Simulation summary

monoclinic Br1 In1 S2 Sn1 in P21/m, monoclinic, freestanding sheet, 2 layers
functional: WC
ionization energy: 5.92 eV

hexagonal ordered W0.5Mo0.5S0.5Se1.5 in P-6m2, hexagonal, neutral V_Se defect (site 3 of 3), 36-atom cell, from the pure elements
functional: r2SCAN+D3(BJ)-ATM
formation energy: 2.99 eV

InGa4AsSb4 in Cm, neutral Ga vacancy (site 4 of 4), 30-atom cell, from the pure elements
functional: HSE06 hybrid DFT
remark: doubtful: it includes the strain energy of another functional's geometry
formation energy: 3.14 eV

AgInGeO4 in I-4
functional: SOGGA
calculated band gap: 0.49 eV

monoclinic Mg2 N2 Zn1 (100) surface in C2/m, monoclinic, 13.9 Å film
functional: r2SCAN meta-GGA
surface energy: 1.28 J/m2

CuAl2-type dichromium boride, O_B defect, 25% O
functional: r2SCAN meta-GGA
lattice constant a: 4.978 Å
lattice constant c: 4.478 Å
mean distance from the doped site to its 10 nearest neighbours: 2.160 Å
change in volume per atom: 0.193 %

HfRhNiSn in F-43m, neutral Hf-on-Ni antisite, 32-atom cell
functional: rMS-RPBEl
density of states within about 0.4 eV of the Fermi level: 0.660 states/eV per atom

hexagonal Al2 N3 Sc1 in P-6m2, hexagonal, Hg_Al defect (site 1 of 3), 1 in 12
functional: r2SCAN+rVV10
net spin moment of the cell: 1 μB
largest spin moment on one atom: 0.182 μB

Ag3AsO4 in R3c, P substituting for O (1-fold site), 1 in 16
functional: HSE06 hybrid DFT
remark: doubtful: a missing or small moment may come from starting with too little spin, or none
calculated widest gap near the Fermi level: 1.239 eV
calculated gap between filled and empty levels: 0.000 eV
measured: undoped Ag3AsO4 (P-43n): band gap 1.6 eV (powder)

KLiHgF6 in P312, (11-20) surface, 5.4 Å film
functional: r2SCAN meta-GGA
ionization energy: 8.23 eV

triclinic Co3 Fe2 Ni4 Pt3 in P-1, triclinic
functional: r2SCAN meta-GGA
density: 12.54 g/cm³
mean distance to the nearest neighbour: 2.493 Å
lattice constant a: 5.184 Å
lattice constant b: 5.714 Å
lattice constant c: 5.805 Å
mean distance from Pt to its 12 nearest neighbours: 2.605 Å

triclinic C1 Hf3 N3 Zr3 in P1, triclinic
functional: HLE17
density of states within about 0.4 eV of the Fermi level: 0.587 states/eV per atom